DFT results

1. Ga3AlAs4 (space group Cm): MACE-MPA-0 (machine-learned potential) volume 23.6 Å³/atom
2. Hf2ZrTiSi4 (space group #25): DFT (r2SCAN) volume 17.1 Å³/atom
3. YSc2N3 (space group #164), (10-10) biaxial strain, ε = -1%: CHGNet 0.3.0 (machine-learned potential) volume 12.5 Å³/atom
4. Cu2AsCl (space group #156): DFT-PBEsol volume 17.7 Å³/atom
5. Zr3CN2 (space group C2/m), C2/m order with 50% unlike pairs: PET-OMat-S (machine-learned potential) volume 12.5 Å³/atom
6. HfTiV2N4 (space group #10): MACE-MPA-0 (machine-learned potential) volume 9.6 Å³/atom
7. ordered Sn0.5Ge0.5 (space group #166): DFT-PBE volume 30.4 Å³/atom
8. zinc silicon nitride (space group #160), under 15 GPa pressure: DFT (r2SCAN) volume 9.8 Å³/atom
9. Li4CoTeO6 (space group #5): PBE+U volume 9.6 Å³/atom
10. SrZnOsO4 (space group I4mm), at 1.5 GPa: PET-OMat-S (machine-learned potential) volume 13.2 Å³/atom
11. rutile GeO2 (space group P42/mnm): PET-OMAD-S (machine-learned potential) volume 9.4 Å³/atom [experimental value: volume = 9.21 Å³/atom (diffraction)]
12. Cs3BiSbCl9 (space group P3m1): PET-MAD-S 1.6 (machine-learned potential) volume 34.4 Å³/atom
13. YNi2Si2 (space group #139), +1.6% strain applied along the [100] axis: DFT-PBEsol volume 14.7 Å³/atom [experimental value: unstrained YNi2Si2 (I4/mmm): volume = 14.97 Å³/atom (diffraction)]
14. CoAgCu2 (space group #12), (001) biaxial strain, ε = +1%: EAM (force field) volume 13.4 Å³/atom
15. CdCu3S4 (space group #156): DFT (LDA) volume 18.1 Å³/atom
16. fluorite-type PtIn2: DFT-PBEsol volume 21.6 Å³/atom [experimental value: volume = 21.48 Å³/atom (diffraction)]
17. Sr2NCl (space group R-3m): DFT-PBE volume 23.6 Å³/atom [experimental value: volume = 22.81 Å³/atom (diffraction)]
18. B2 WMo (space group Pm-3m): PET-OMat-S (machine-learned potential) volume 16.0 Å³/atom
19. thiospinel CuTi2S4 (space group #227), (001) biaxial strain, ε = +1%: DFT-PBE volume 18.1 Å³/atom [experimental value: unstrained CuTi2S4 (Fd-3m): volume = 17.89 Å³/atom (293 K, diffraction)]
20. ordered Mg0.25Zn0.75O (space group #156), +1% strain applied along the [0001] axis: PET-MAD-S 1.6 (machine-learned potential) volume 11.8 Å³/atom
21. Sr2HfLaO6 (space group #225): DFT (r2SCAN) volume 16.2 Å³/atom
22. CuAuSn8 (space group #21): PET-OMat-S (machine-learned potential) volume 25.6 Å³/atom
23. ordered Zr0.5Ti0.5Si2 (space group #22), (010) biaxial strain, ε = -1.6%: DFT-PBEsol volume 14.7 Å³/atom
24. Sn3Ge4Te7 (space group #12): DFT (r2SCAN) volume 29.0 Å³/atom
25. hcp Rh (space group P63/mmc), at 4.5 GPa: GFN1-xTB (tight binding) volume 14.1 Å³/atom [experimental value: Rh (Fm-3m) at ambient pressure: volume = 13.75 Å³/atom (diffraction)]
26. AgAl3 (space group #65), -0.8% strain applied along the [010] axis: DFT-PBE volume 16.7 Å³/atom
27. Zn3Sn5O8 (space group #99): PBE+D3(BJ) volume 16.9 Å³/atom
28. Nb2Mo4IrPt (space group #6), +1.6% strain applied along the [010] axis: PW91 volume 16.4 Å³/atom
29. zinc-blende cadmium sulfide (space group #216): DFT (r2SCAN) volume 25.5 Å³/atom [experimental value: volume = 24.81 Å³/atom (diffraction)]
30. Ni3CuAl4 (space group #123), +1.5% strain applied along the [001] axis: PET-OMat-S (machine-learned potential) volume 12.3 Å³/atom
31. Cr4Zr2Si5 (space group #72): DFT-PBE volume 13.8 Å³/atom [experimental value: volume = 13.99 Å³/atom (diffraction)]
32. B20 cobalt monosilicide (space group #198): WC volume 10.6 Å³/atom